{"compound": "alpha-gadolinium", "method": "GGA-PBE", "net magnetic moment μ [μ_B/atom]": 7.6, "experimental value": "saturation moment per atom = 7.55 μB (literature value for single crystal)"}